Computed values

We ran PBEsol on ordered Sc0.5In0.5N (C2/m) ((001) plane strained biaxially by +1.6%) and found that its length of lattice vector a is 21.56 Å, its b-axis lattice constant is 3.280 Å, its c-axis lattice parameter is 5.542 Å, its crystal density is 6.396 g/cc, its mean nearest-neighbor separation is 2.279 Å and its minimum first-shell coordination distance d_min of Sc is 2.245 Å.
We ran PBEsol on Ti4In2CN (P-3m1) (-3% uniaxial strain along [11-20]) and found that its length of lattice vector a is 3.085 Å, its c-axis lattice parameter is 13.98 Å, its crystal density is 6.567 g/cc, its mean nearest-neighbor separation is 2.294 Å, its minimum first-shell coordination distance d_min of In is 2.966 Å and its longest In–neighbour distance in the first coordination sphere is 3.085 Å.
When TiReS4 (P-6m2) (at 6 GPa) is calculated with rev-vdW-DF2, the length of lattice vector a is 3.229 Å, the c-axis lattice parameter is 10.70 Å, the crystal density is 6.230 g/cc, the mean nearest-neighbor separation is 2.393 Å, the minimum first-shell coordination distance d_min of Ti is 2.396 Å and the longest Ti–neighbour distance in the first coordination sphere is 2.396 Å.
When CaMgOS (R3m) is calculated with PBEsol, the length of lattice vector a is 3.519 Å, the c-axis lattice parameter is 17.32 Å, the crystal density is 3.017 g/cc, the mean nearest-neighbor separation is 2.411 Å, the minimum first-shell coordination distance d_min of Mg is 2.387 Å and the longest Mg–neighbour distance in the first coordination sphere is 2.487 Å.
When PbSnPBi (R3m) (at 4 GPa) is calculated with PBE, the length of lattice vector a is 4.734 Å, the c-axis lattice parameter is 18.78 Å, the crystal density is 7.733 g/cc, the mean nearest-neighbor separation is 2.789 Å, the minimum first-shell coordination distance d_min of Sn is 2.801 Å and the longest Sn–neighbour distance in the first coordination sphere is 2.988 Å.
When VReSe4 (P-6m2) (at 1.5 GPa) is calculated with rev-vdW-DF2, the length of lattice vector a is 3.298 Å, the c-axis lattice parameter is 12.15 Å, the crystal density is 8.020 g/cc, the mean nearest-neighbor separation is 2.499 Å, the minimum first-shell coordination distance d_min of V is 2.472 Å and the longest V–neighbour distance in the first coordination sphere is 2.472 Å.
When stage-1 rubidium graphite (+2.4% axial strain in the [010] direction) is calculated with r2SCAN, the length of lattice vector a is 4.939 Å, the b-axis lattice constant is 8.790 Å, the c-axis lattice parameter is 22.54 Å, the crystal density is 2.465 g/cc, the mean nearest-neighbor separation is 1.626 Å and the minimum first-shell coordination distance d_min of Rb is 3.161 Å. In the lab, RbC8 (Fddd) shows a = 4.95, c = 22.78 Å (on the paper's own axes).
When HfWTi2O8 (Pmm2) ((001) plane strained biaxially by -0.75%) is calculated with PBEsol, the length of lattice vector a is 3.931 Å, the b-axis lattice constant is 6.333 Å, the c-axis lattice parameter is 8.323 Å, the crystal density is 4.697 g/cc, the mean nearest-neighbor separation is 1.884 Å and the minimum first-shell coordination distance d_min of Ti is 1.782 Å.
We ran r2SCAN on Cs6O2ICl (P-6m2) and found that its length of lattice vector a is 7.938 Å, its c-axis lattice parameter is 7.160 Å, its crystal density is 4.215 g/cc and its mean nearest-neighbor separation is 3.049 Å.
We ran PBEsol on LiNbO3 (C2/m) and found that its length of lattice vector a is 5.021 Å, its b-axis lattice constant is 9.616 Å, its c-axis lattice parameter is 5.037 Å, its crystal density is 4.127 g/cc, its mean nearest-neighbor separation is 1.969 Å and its angle between the a and c axes of the conventional cell is 102.0 degrees. Measurements on LiNbO3 (point group 3m, R3c) find a density of 4.7 g/cm³ (single crystal).
When Sr3FeTa2O9 (C2) is calculated with PBE+U, the length of lattice vector a is 9.825 Å, the b-axis lattice constant is 5.781 Å, the c-axis lattice parameter is 7.100 Å and the angle between the a and c axes of the conventional cell is 91.30 degrees.
We ran r²SCAN+rVV10 on 2H graphite (carbon) ((0001) plane strained biaxially by +0.5%) and found that its length of lattice vector a is 2.470 Å, its c-axis lattice parameter is 6.679 Å, its crystal density is 2.261 g/cc, its mean nearest-neighbor separation is 1.426 Å, its minimum first-shell coordination distance d_min of C is 1.426 Å and its longest C–neighbour distance in the first coordination sphere is 1.426 Å. Measurements on unstrained C (graphite, P63/mmc) find a = 2.456, c = 6.706 Å. Measurements on unstrained C (hexagonal diamond (lonsdaleite, 2H), P63/mmc) find a density of 3.52 g/cm³ (theoretical density from lattice constants).
When Zn2InAl3O8 (Cm) (-4.5% biaxial strain in the (010) plane) is calculated with PBE, the length of lattice vector a is 16.47 Å, the b-axis lattice constant is 3.342 Å, the c-axis lattice parameter is 5.293 Å, the crystal density is 5.214 g/cc, the mean nearest-neighbor separation is 1.884 Å and the minimum first-shell coordination distance d_min of Al is 1.819 Å.
When GdFe5Ge7 (Imm2) is calculated with PBE+U, the length of lattice vector a is 5.091 Å, the b-axis lattice constant is 9.116 Å and the c-axis lattice parameter is 8.265 Å.
We ran PBE on Cs4PbSnSe6 (Cm) (+3% biaxial strain in the (001) plane) and found that its length of lattice vector a is 15.77 Å, its b-axis lattice constant is 7.882 Å, its c-axis lattice parameter is 10.91 Å, its crystal density is 4.069 g/cc, its mean nearest-neighbor separation is 2.951 Å and its minimum first-shell coordination distance d_min of Cs is 3.663 Å.
We ran PBE+D3(BJ) on HfZrSn2S8 (Pm) (-2% biaxial strain in the (001) plane) and found that its length of lattice vector a is 8.381 Å, its b-axis lattice constant is 3.568 Å, its c-axis lattice parameter is 8.817 Å, its crystal density is 4.830 g/cc, its mean nearest-neighbor separation is 2.531 Å and its minimum first-shell coordination distance d_min of S is 2.510 Å.
We ran r2SCAN on BaSr2Sn3O6 (C2) ((001) plane strained biaxially by -3.6%) and found that its length of lattice vector a is 9.551 Å, its b-axis lattice constant is 5.643 Å, its c-axis lattice parameter is 7.481 Å, its crystal density is 6.301 g/cc, its mean nearest-neighbor separation is 2.188 Å and its minimum first-shell coordination distance d_min of O is 2.034 Å.
We ran r2SCAN on Cs2S3 (dicesium trisulfide) (Cmc21) and found that its length of lattice vector a is 7.717 Å, its b-axis lattice constant is 11.16 Å, its c-axis lattice parameter is 8.160 Å, its crystal density is 3.420 g/cc, its mean nearest-neighbor separation is 2.630 Å and its minimum first-shell coordination distance d_min of S is 2.081 Å. Measurements on it find a = 7.712, b = 10.939, c = 8.111 Å (diffraction, on the paper's own axes) and a density of 3.47 g/cm³.
We ran PBEsol on Sn2PbSi (Pmm2) (+2.25% axial strain in the [010] direction) and found that its length of lattice vector a is 4.433 Å, its b-axis lattice constant is 4.612 Å, its c-axis lattice parameter is 6.350 Å, its crystal density is 6.047 g/cc, its mean nearest-neighbor separation is 2.711 Å and its minimum first-shell coordination distance d_min of Pb is 2.723 Å.
We ran PBE on cubic cesium lead bromide (Pm-3m) and found that its length of lattice vector a is 6.007 Å, its crystal density is 4.442 g/cc and its mean nearest-neighbor separation is 3.252 Å. Experimentally, CsPbBr3 (Pm-3m) has a = 5.87 Å (diffraction). Experimentally, CsPbBr3 (orthorhombic, Pnma) has a density of 4.87 g/cm³ (300 K).
When ordered AlAs0.5Sb0.5 (P-4m2) is calculated with PBE, the length of lattice vector a is 4.227 Å, the c-axis lattice parameter is 5.972 Å, the crystal density is 3.901 g/cc and the mean nearest-neighbor separation is 2.557 Å.
When CrFeNi2 (Pmmm) ((001) plane strained biaxially by +0.8%) is calculated with PBE, the length of lattice vector a is 2.534 Å, the b-axis lattice constant is 3.665 Å, the c-axis lattice parameter is 4.947 Å, the crystal density is 8.142 g/cc, the mean nearest-neighbor separation is 2.470 Å and the minimum first-shell coordination distance d_min of Ni is 2.466 Å.
When ordered In0.5Al0.5Sb (P-4m2) ((001) plane strained biaxially by +1%) is calculated with PBEsol, the length of lattice vector a is 4.526 Å, the c-axis lattice parameter is 6.254 Å, the crystal density is 4.994 g/cc, the mean nearest-neighbor separation is 2.722 Å, the minimum first-shell coordination distance d_min of Al is 2.693 Å and the longest Al–neighbour distance in the first coordination sphere is 2.693 Å.
We ran PBEsol on Nd2CoO4 (Fmmm) (remark: not the ground state) and found that its length of lattice vector a is 5.214 Å, its b-axis lattice constant is 5.274 Å, its c-axis lattice parameter is 12.28 Å, its crystal density is 8.092 g/cc and its mean nearest-neighbor separation is 2.066 Å.